Simulation summary

barium gold germanide BaAuGe [P63/mmc, hexagonal], (10-12)-oriented surface / DFT-PBE / surface energy γ: 0.51 J/m^2
lanthanum iridium silicide LaIrSi2 [Cmcm, orthorhombic] / DFT-r2SCAN / ρ: 8.27 g/cm³ / ΔE vs. competing phases: -4 meV/atom / cohesion energy: 6.10 eV atom⁻¹ / D(E_F): 0.47 per eV per atom
zinc platinum vanadium oxide ZnPtV2O8 [C2/m, monoclinic] / DFT-HSE06 / computed band-gap energy: 3.38 eV
baddeleyite-type TaON / DFT-r2SCAN / E_f: -2.18 eV atom⁻¹
Ba2Pd2Sn intermetallic [C2/c, monoclinic], compare: structure / DFT (LDA) / DFT-LDA bandgap E_g: 0.00 eV
AuPb2 intermetallic [P63mc, hexagonal] / r²SCAN+rVV10 / average volume per atom: 26.8 Å3/atom [observed: AuPb2 (I4/mcm): volume 25.13 Å³/atom (diffraction)]
lanthanum hafnium selenide La2HfSe5 [Pnma, orthorhombic] / DFT-r2SCAN / E_f: -2.05 eV atom⁻¹
Br1 F1 Tl2 [I4/mcm, tetragonal] / DFT-HSE06 / computed E_g (direct): 2.60 eV
NiAl (B2) phase at Al richness 1 / Quantum ESPRESSO (PBE, unrelaxed) / {100} facet exposure percentage: 15.7 % / mean electron work function: 4.73 eV
neodymium hafnium titanium oxide Nd4HfTi3O14 [R-3m, rhombohedral] / DFT-r2SCAN / average volume per atom: 12.8 Å3/atom
Bi2 Ge4 O14 Pb1 Zn2 [C2, monoclinic] / DFT-r2SCAN / total magnetic moment per atom: 0.00 μ_B/atom
Ac2NiCu intermetallic [Fm-3m, cubic], (111)-oriented surface, treated as non-magnetic / DFT-r2SCAN / surface energy γ: 0.84 J/m^2
iridium platinum silicide IrPtSi [Pnma, orthorhombic], (001)-oriented surface / DFT-r2SCAN / WF: 4.89 eV
Zn2P2SeS5 [C2/m] / HSE06+D3 / computed E_g (direct): 3.23 eV / ρ: 3.68 g/cm³ / ΔE vs. competing phases: 5 meV/atom
rubidium lanthanum oxide RbLaO2 [R-3m, rhombohedral] / DFT-r2SCAN / ρ: 5.38 g/cm³ / ΔE vs. competing phases: -102 meV/atom
GaIn3As3P at +0.5% strain / HSE with spin-orbit coupling, exact exchange interpolated by composition / energy of the lowest X or L valley above the Γ valley: 0.547 eV
PdO2 [P-3m1], start: r²SCAN / GW (G0W0 from r²SCAN) / computed band-gap energy: 1.92 eV
magnesium molybdenum oxide MgMoO3 [P-1, triclinic] / DFT-r2SCAN / computed band-gap energy: 0.50 eV
ThNI [P4/nmm] / vdW-DF3-opt2 / ρ: 8.03 g/cm³ / ΔE vs. competing phases: -340 meV/atom
GdIr2 intermetallic [Fd-3m, cubic] / DFT-r2SCAN / total magnetic moment per atom: 2.35 μ_B/atom [observed: saturation moment per atom 2.28 μB (cubic Laves)]
Pd2Pt4Si3 [C2/m] / DFT-r2SCAN / total magnetic moment per atom: 0.00 μ_B/atom
potassium platinum germanide KPtGe3 [I4mm, tetragonal], (103)-oriented surface / r²SCAN+rVV10 / surface energy γ: 0.77 J/m^2
crystal of GaSb grown at anion share 0.7 and a temperature of 400 °C, with beryllium doping of 10^18.83 per cm³ / HSE (33% exact exchange) with Kumagai-Oba correction / acceptor level E_A: 0.0107 eV
SiO2: α-quartz with 3 Ge and 1 O added, and 3 Si removed, in charge state −2, structure 8a6755 / DFT-r2SCAN / E_rel (start = 0): -1.17 eV
AlAcO3 [Pm-3m], (210) surface / DFT-r2SCAN / surface energy γ: 1.62 J/m^2
SnS, doped with 10^16.3 cm⁻³ Tl, grown at 400 °C with anion share 1 / VASP (PBEsol with hybrid band edges) / log₁₀(p/cm⁻³): 18.87 / supersaturation in energy terms: -0.757 eV
SnSe, doped with 10^18.8 cm⁻³ Na, grown at 340 °C with anion share 1 / VASP (PBEsol with hybrid band edges) (remark: in holes, at the solubility limit) / log10 of the doping limit per cubic centimeter: 19.58
lead europium telluride PbEuTe2 [P4/mmm, tetragonal], face: (0 0 1) / r²SCAN+rVV10, with faces that a learned potential relaxed and DFT didn't / 5 nm particle formation energy from slabs optimized with a machine learning potential rather than DFT: -1.105 eV atom⁻¹
crystal of BAs grown at anion share 0.2 and a temperature of 880 °C, with silicon doping of 10^20 per cm³ / VASP (PBEsol with hybrid band edges) / log₁₀(p/cm⁻³): 19.74 / acceptor level E_A: 0.0461 eV / supersaturation in energy terms: 0.438 eV
theta-CuGa2 (101) surface / RPBE (remark: relaxed again to a volume 9% larger than its try's) / *CH3 adsorption energy ΔE from RPBE: 0.75 eV
crystal of SnO grown at anion share 1 and a temperature of 400 °C, with thallium doping of 10^17.5 per cm³ / HSE (33% exact exchange) defect energies in mass action (remark: an upper limit) / log10 of the number of compensating elementary charges per cm³: 12
CsLi2VO4 [Imm2] / DFT-r2SCAN / total magnetic moment per atom: 0.00 μ_B/atom